Calculated properties

* (001)-oriented Mg2MnNi2 surface (space group I4/mmm): RPBE RPBE ΔE_ads(*H) 0.01 eV, adsorption energy of CO calculated with the RPBE functional -0.35 eV, RPBE adsorption energy difference ΔE_H − ΔE_CO 0.36 eV
* KIr2As2 (space group I4/mmm): r²SCAN atomic volume 22 A^3/atom
* 900 °C-grown Ge with 10^19.8/cm³ Ga doping: VASP (PBEsol with hybrid band edges) log₁₀(p/cm⁻³) 19.80, log10 of the compensating charge density in e/cm³ 12.52, log10 of the solubility limit in cm⁻³ 20.67
* MgGeBr4 (space group R-3m): HSE calculated E_g^dir 3.37 eV
* ferric arsenate (FeAsO4) (space group I-4): r²SCAN+U E_form -1.5 eV/atom; vs experiment: FeAsO4 (P21/c): formation enthalpy -899 kJ/mol (298.15 K, calorimetry)
* Ca2IrIn (space group Fm-3m): GGA-PBE magnetization M 0.0 μB/atom
* zb-BN layer (thickness d = 20 µm, doping N = 2 × 10¹⁵ cm⁻³): VASP (PBE) BV 6300 V, electron drift velocity under breakdown conditions 1.68 10⁷ cm/s, hole ionization threshold 6.45 eV
* Pd2Pb2Ge (space group Cmc2_1): r²SCAN+rVV10 magnetization M 0.0 μB/atom
* Cu2AlRhO4 (space group R-3m): r²SCAN atomic volume 11 A^3/atom
* LaNiGe (space group P4/nmm): r²SCAN magnetization M 0.0 μB/atom
* LiBiO2 (space group P-3m1): r²SCAN+rVV10 sliding energy barrier 41.32 meV/Å², interlayer slip barrier (harder-to-shear interface if there are two) 41.32 meV/Å²
* Si: the Si(001) surface with 1 Cl and 2 Ge added, structure 82f980: our DFT code (PBEsol) E_rel (start = 0) -1.26 eV
* Sc2RuAl (space group Fm-3m), (110) surface: r²SCAN+rVV10 γ_surf 1.8 J m⁻²
* TcPd9As (space group Pmmm): r²SCAN max. atomic moment 2.03 μ_B, magnetisation μ_0M 0.00 T, spin polarization ratio at the Fermi energy (absolute value) 0.0 %, energy advantage of parallel spin alignment over the best alternative arrangement -29 meV per magnetic atom
* Cu2Ge5Te4Se8 (space group I-4): r²SCAN magnetization M 0.0 μB/atom
* NpOBr (space group P4/nmm): r²SCAN calculated E_g^dir 1.21 eV
* LuScV2O8 (space group I-4m2): r²SCAN magnetization M 0.0 μB/atom
* stolzite (lead tungstate): r²SCAN+rVV10 average electron effective mass 1.13 mₑ
* InAlCl4 (space group I41/a): HSE calculated E_g^dir 4.88 eV
* HfO2: monoclinic HfO2 with 1 F and 2 H added, in charge state +1, structure b81dc5: our DFT code (PBEsol) E_rel (start = 0) -0.66 eV
* Y2GaH2 (space group P-3m1): r²SCAN volumetric mass density 4.81 g/cm3, energy above the lowest-energy combination of other phases 138 meV atom⁻¹, energy of cohesion 3.80 eV/atom, D(E_F) 0.39 per eV per atom
* NdNi2Ge2 (space group I4/mmm): r²SCAN atomic volume 17 A^3/atom
* CaSnO3 (space group Pnma): r²SCAN+rVV10 magnetization M 0.0 μB/atom
* Na3POS3 (space group R3m): r²SCAN calculated E_g^dir 3.11 eV